First-principles data

Ba2Lu2O5 [Ima2], neutral barium monovacancy (VBa), 36-atom cell; hybrid DFT (HSE06); calculated widest gap near the Fermi level: 3.525 eV; calculated gap between filled and empty levels: 0.000 eV; largest spin moment on one atom: 0.256 μB
Ba4LiAg3Hf2S10 [P1]; DFT (r2SCAN) (remark: doubtful: it includes the strain energy of another functional's geometry); energy of mixing from Ba2Li2HfS5 and Ba2Ag2HfS5 in the C2/m structure: 7.333 meV/atom
cobalt distannide (CoSn2) [I4/mcm], substitutional scandium impurity at the cobalt site (ScCo), 1 in 8; TASK; density of states within about 0.4 eV of the Fermi level: 0.550 states/eV per atom
AuCu2In4 [P-1]; MACE-MPA-0 (machine-learned potential); volume: 20.9 Å³ per atom
Ba2ZrSnO6 [Fm-3m], neutral zirconium-on-tin antisite (ZrSn), 40-atom cell; GW (G0W0@r2SCAN); calculated widest gap near the Fermi level: 5.656 eV; calculated gap between filled and empty levels: 5.656 eV [experiment: undoped BaZr0.5Sn0.5O3 (alloy, Pm-3m): band gap 4.2 eV (UV-vis diffuse reflectance at room temperature)]
SrPdAg4 [P-6m2], neutral strontium monovacancy (VSr), 36-atom cell, from the pure elements; hybrid DFT (HSE06) (remark: doubtful: it includes the strain energy of another functional's geometry); formation energy: 2.97 eV
RbCu2Br3 [Cmcm], neutral copper monovacancy (VCu), 24-atom cell; r2SCANh; calculated widest gap near the Fermi level: 2.856 eV; calculated gap between filled and empty levels: 0.238 eV; net spin moment of the cell: 1 μB; largest spin moment on one atom: 0.167 μB
CdZn5S2Se4 [P1], substitutional nitrogen impurity at the selenium site (NSe) (site 2 of 4), 1 in 8; hybrid DFT (HSE06); calculated widest gap near the Fermi level: 2.117 eV; calculated gap between filled and empty levels: 0.000 eV
Co4Pt5Ni [P4/mmm], Mn substituting for Co (site 2 of 2), 25% Mn; LAK; density of states within about 0.4 eV of the Fermi level: 0.691 states/eV per atom; spin polarisation near the Fermi level: -60.13 %; net spin moment of the cell: 13.3 μB; largest spin moment on one atom: 4.003 μB
Sc7TiMo2Al6 [C2]; PET-OMAD-S (machine-learned potential); formation energy: -0.34 eV per atom
6R-tantalum disulfide, substitutional tin impurity at the tantalum site (SnTa) (site 2 of 2), 1 in 8; r2SCAN+rVV10; substitution energy: 4.22 eV
(001) CsHg2GaTe4 surface [I222], 18.9 Å film; HSEsol; calculated band gap: 2.08 eV
AgHg2AlSe4 [I-42m], Zn substituting for Hg, 1 in 8; DFT (PBEsol); substitution energy: -0.88 eV
PbZnTe2, sheet; DFT (r2SCAN) (remark: doubtful); electron affinity: 4.13 eV
scheelite-type ScVO4 [I41/a], (001) surface, 13.2 Å film; DFT (PBEsol); electron affinity: 5.36 eV
ordered Ta0.125Nb0.875As0.25P0.75 [Cm], neutral phosphorus monovacancy (VP) (site 1 of 6), 32-atom cell, from the pure elements; hybrid DFT (HSE06) (remark: doubtful: it includes the strain energy of another functional's geometry); formation energy: 4.76 eV
(100) Hf2NiZnN surface [P4/nmm], 11.9 Å film; DFT (PBEsol); work function: 3.90 eV
KAuBr3, thin (100)-oriented layer, about 11 Å thick (on the ordered crystal's own axes), with Cl for the outermost Br; BLYP+D3(BJ); electron affinity: 4.85 eV
Sr3CoZnO6 [R-3c]; DFT (r2SCAN); lattice constant a: 9.499 Å; lattice constant c: 10.81 Å [experiment: a = 9.552, c = 10.888 Å (K4CdCl6 type)]
HfPt3Pd4 [Immm], (010) surface, 9.9 Å film; DFT (PBEsol); work function: 4.98 eV
CsRbMg4Hg4As6 [Fmmm]; PET-MAD-S 1.6 (machine-learned potential); bulk modulus: 29 GPa
(010) YAgSi surface [Pnma], 8.3 Å film; hybrid DFT (HSE06); density of states within about 0.2 eV of the Fermi level: 0.149 states/eV per atom
(110) CoCu8 surface [I4/mmm], 10.6 Å film; DFT (r2SCAN); density of states within about 0.2 eV of the Fermi level: 0.365 states/eV per atom; spin polarisation near the Fermi level: -17.47 %; largest spin moment on one atom: 1.855 μB
lead palladium oxide (PbPdO2) [Imma]; DFT (r2SCAN); density of states within about 0.4 eV of the Fermi level: 0.069 states/eV per atom